Computed values

1. RbUO3Cl (P2_1/m, #11), +3% uniaxial strain along [100]: PBEsol+SOC atomic volume 21.1 Å³/atom; vs lab value: unstrained RbUO3Cl (P21/m): volume = 20.88 Å³/atom (296 K, diffraction)
2. Ti5CrMn6 (Immm, #71), at 2.5 GPa: vdW-DF-C09 atomic volume 12.2 Å³/atom
3. Na2TeF6 (P-31m, #162), P-31m order with 67% unlike pairs: DFT (LDA) atomic volume 13.5 Å³/atom
4. Ga2AlAs2Sb (P3m1, #156): GAM atomic volume 26.8 Å³/atom
5. GdMnSi (P4/nmm, #129), +0.5% biaxial strain in the (100) plane: DFT-PBEsol atomic volume 18.0 Å³/atom
6. ZrNi2Hg3 (P6/mmm, #191): PET-OMat-S (machine-learned potential) atomic volume 18.9 Å³/atom
7. B3Al4As6Sb (Imm2, #44): DFT-r2SCAN atomic volume 19.5 Å³/atom
8. Bi (P6_3/mmc, #194): DFT-PBEsol atomic volume 30.0 Å³/atom; vs lab value: Bi (R-3m): volume = 35.39 Å³/atom (diffraction)
9. A15 Ti3Ir: MACE-MPA-0 (machine-learned potential) atomic volume 15.4 Å³/atom; vs lab value: volume = 15.71 Å³/atom (diffraction)
10. Al5Zn (Pmma, #51): r²SCAN+SOC atomic volume 15.8 Å³/atom
11. BaSrTl2I6 (R3, #146): DFT-r2SCAN atomic volume 50.3 Å³/atom
12. HfTi3O8 (Cm, #8), -2% biaxial strain in the (100) plane: DFT-r2SCAN atomic volume 11.9 Å³/atom
13. Ga3BP4 (I-42m), at 3 GPa: GFN1-xTB (tight binding) atomic volume 19.0 Å³/atom
14. Ir3Co4 (Immm, #71): DFT-PBEsol atomic volume 11.9 Å³/atom
15. C12H8AgN5Te3 (C2, #5): rVV10 (remark: doubtful: the cell isn't fully relaxed) atomic volume 14.5 Å³/atom
16. La4BiS7 (P-4m2, #115), at 1 GPa: PET-OMat-S (machine-learned potential) atomic volume 23.8 Å³/atom
17. HfZr4C4As (I4/mmm, #139): DFT-PBEsol atomic volume 14.1 Å³/atom
18. C10H8N2S2 (P21/c), at 1.5 GPa: rVV10 atomic volume 9.7 Å³/atom; vs lab value: C10H8N2S2 (P21/c) at ambient pressure: volume = 10.94 Å³/atom (153 K, diffraction)
19. Ir3Fe3Cu2 (Cmmm, #65): PET-OMat-S (machine-learned potential) atomic volume 12.9 Å³/atom
20. CaO2 (I4/mmm, #139), at 12 GPa: DFT-PBEsol atomic volume 10.5 Å³/atom
21. La2Ir3RhGe4 (P-4m2, #115): PET-OMat-S (machine-learned potential) atomic volume 19.0 Å³/atom
22. Ta2Te3 (C2/m, #12), -0.5% uniaxial strain along [010]: r²SCAN+D3(BJ) atomic volume 26.2 Å³/atom; vs lab value: unstrained Ta2Te3 (C2/m): volume = 25.83 Å³/atom (diffraction)
23. Zr3Ni4Ge2Si2 (Immm, #71), +2% biaxial strain in the (010) plane: HISS atomic volume 14.7 Å³/atom
24. LuTaO4 (Cmc2_1, #36): DFT-r2SCAN atomic volume 13.1 Å³/atom; vs lab value: LuTaO4 (P2/c): volume = 11.92 Å³/atom (diffraction)
25. NbV5 (P-3m1, #164), -1% uniaxial strain along [0001]: DFT-r2SCAN atomic volume 14.1 Å³/atom
26. AuNi2In2 (I4mm, #107): DFT-r2SCAN atomic volume 16.9 Å³/atom
27. EuNi5AsP2 (Cmcm): PBE+U atomic volume 14.0 Å³/atom
28. C18H14N2O2Se2 (P2_1/c, #14): rVV10 atomic volume 10.0 Å³/atom
29. GeC (P63/mmc): r²SCAN+rVV10 atomic volume 16.1 Å³/atom
30. PtSeO4 (Cmcm), at 5 GPa: PET-OMat-S (machine-learned potential) atomic volume 11.8 Å³/atom
31. In5GaSb6 (P3m1, #156), at 6 GPa: DFT-r2SCAN atomic volume 30.8 Å³/atom
32. MoInO4 (Cmmm, #65): MACE-MPA-0 (machine-learned potential) atomic volume 12.7 Å³/atom